First-principles data

In the lab, WS2 (single-layer 2H, P63/mmc) shows a hole mass of 0.45 m_e (monolayer, doped, 85 K, ARPES). Calculations on 3R-tungsten disulphide in R3m, #160 (-1% uniaxial strain along [0001]) with r2SCAN+D3(BJ) yield a hole mass (harmonic mean over directions) of 0.614 m_e, an energy relative to the unstrained cell of 0.279 meV/atom and a uniaxial stress, positive in tension of -0.517 GPa.
Calculations on AuAlSb4O12 in P2/m (-1.6% biaxial strain in the (010) plane) with PET-MAD-S 1.6 (machine-learned potential) yield an energy relative to the unstrained cell of 3.674 meV/atom and a mean in-plane stress, positive in tension of -3.059 GPa.
In the lab, Se (P3221) shows a density of 4.81 g/cm³ (gray (metallic), hexagonal, 293 K) and a = 4.36, c = 4.95 Å (298 K, crystalline). With DFT-PBEsol, we obtain for gray selenium (Se) a density of 5.488 g/cm³, a mean distance to the nearest neighbour of 2.443 Å, a lattice constant a of 4.018 Å, a lattice constant c of 5.127 Å and a mean distance from the Se site to its 2 nearest neighbours of 2.443 Å.
Measurements on AlN (F-43m) find a highest zone-centre phonon of 646 cm⁻¹ (film, infrared spectroscopic ellipsometry). With DFT-r2SCAN, we obtain for wurtzite AlN in P63mc (+1% biaxial strain in the (0001) plane) (remark: without LO-TO splitting) a highest zone-center phonon frequency of 732 cm-1.
Calculations on Sn2CGe in P-4m2, #115 with rev-vdW-DF2 (remark: doubtful) yield a volume of 22.4 Å³/atom.
Calculations on PbCs2GeI6 in Fm-3m, #225 with DFT-PBEsol yield a volume of 44.1 Å³/atom.
Experimentally, unstrained Ta2O5 (Pmmm) has a volume of 12.73 Å³/atom (diffraction). With PET-OMAD-S (machine-learned potential), we obtain for tantala in Cmmm, #65 (+0.8% biaxial strain in the (001) plane) a volume of 14.0 Å³/atom.
Calculations on Ge2HfZrO6 in I4mm, #107 (at 6 GPa) with DFT-r2SCAN yield a volume of 13.2 Å³/atom.
With MACE-MPA-0 (machine-learned potential), we obtain for TiSi4C5 in R3m, #160 (-1.2% biaxial strain in the (11-20) plane) an energy relative to the unstrained cell of 4.061 meV/atom and a mean in-plane stress, positive in tension of -4.918 GPa.
With DFT-PBEsol, we obtain for TiCa2GeN4 in I-4, #82 a lattice constant a of 5.373 Å, a lattice constant c of 7.593 Å, a density of 3.890 g/cm³, a mean distance to the nearest neighbour of 2.011 Å, a shortest distance from Ti to its first shell of neighbours of 1.916 Å and a longest distance from Ti to its first shell of neighbours of 1.916 Å.
Calculations on TiHfGe2O8 in I-4m2, #119 (on the lattice of HfZrGe2O8) with DFT-r2SCAN yield a computed band gap of 2.78 eV.
Measurements on AgCl (Fm-3m) find a volume of 21.33 Å³/atom (diffraction). Calculations on silver(I) chloride in P6_3mc, #186 with GFN1-xTB (tight binding) yield a volume of 27.7 Å³/atom.
With DFT-r2SCAN, we obtain for Al3B3N5As in Amm2, #38 a volume of 11.5 Å³/atom.
Calculations on BiSbTe3 in R3m (at 1.5 GPa) with optB86b-vdW (remark: doubtful: the gap is so narrow that the bands may be crossed or inverted) yield a computed band gap of 0.05 eV.
Calculations on CaMg4Sc in F-43m with DFT-PBEsol yield a volume of 25.1 Å³/atom.
With PBE+D3, we obtain for Sn2Cs2Cl3Br3 in Pmmm, #47 a formation energy of -1.56 eV/atom.